Computed values

Crystal, Symmetry, System, Theory, Remark, Formation energy [eV per atom], observed
ordered Cd0.5Mg0.5Te, "P3m1, trigonal", -, PW91, doubtful: it includes the strain energy of another functional's geometry, -0.7, -
sphalerite zinc(II) selenide, -, -, AM05, -, -0.6, formation enthalpy = -164 kJ/mol (experimental value from handbooks)
Fe2Sr2As3, "C2/m, monoclinic", -, GGA-PBE, -, -0.6, -
NbTaSe5, "Pm, monoclinic", -, GGA-PBEsol, doubtful: it includes the strain energy of another functional's geometry, -0.4, -
Nb4FeGeSi2, I4/mcm, -, GGA-PBE, -, -0.5, -
TiAl, Pmm2, -, SCAN, doubtful: it includes the strain energy of another functional's geometry, -0.3, TiAl (P4/mmm): formation enthalpy = -72.7 kJ/mol
bütschliite CaK2C2O6, -, -, GGA-PBEsol, -, -2.1, -
CsCl-type rhodium aluminide, -, -, GGA-PBEsol, -, -1.1, "formation enthalpy = -212.7 kJ/mol (powder, direct synthesis calorimetry)"
Pb2TiSnO6, Amm2, -, GGA-PBEsol, -, -1.9, -
SrCd2Sb2, P-3m1, -, DFT-LDA, -, -0.5, -
Sn2NiAg5, "Pm, monoclinic", -, rSCAN, doubtful: it includes the strain energy of another functional's geometry, 0.1, -
RuBiO3, "P4mm, tetragonal", -, PW91, doubtful: it includes the strain energy of another functional's geometry, -0.8, -
ordered Ga0.5Al0.5P0.5Sb0.5, "R3m, rhombohedral", -, GGA-PBEsol, doubtful: it includes the strain energy of another functional's geometry, -0.2, -
ZnHg3Te4, P-43m, -, r²SCAN, -, -0.3, -
ordered In0.5Al0.5SbN2, "P-4m2, tetragonal", -, MACE-MPA-0 (machine-learned potential), -, 0.1, -
ScIn2BN4, C2/m, -, MACE-MPA-0 (machine-learned potential), -, 0.1, -
ordered InSe0.75S0.25, -, free-standing 2D crystal, GGA-PBEsol, -, -0.5, -
Co3SeSn2S, "R3m, rhombohedral", -, GGA-PBEsol, -, -0.4, -
CuCd2O2Cl2, "I4/mmm, tetragonal", -, rev-vdW-DF2, -, -0.9, -
Al2CuNi, "P4/mmm, tetragonal", -, r²SCAN, -, -0.5, -
LuScAl2O6, P4/mmm, -, GGA-PBEsol, -, -3.1, -
Y3Sc3AlN7, R3m, -, PET-OMat-S (machine-learned potential), -, -1.7, -
In2GaAlAs4, Pm, -, PBE+D3(BJ), doubtful: it includes the strain energy of another functional's geometry, -0.3, -
In2CuO4, "Fd-3m, cubic", -, rVV10, -, -1.3, -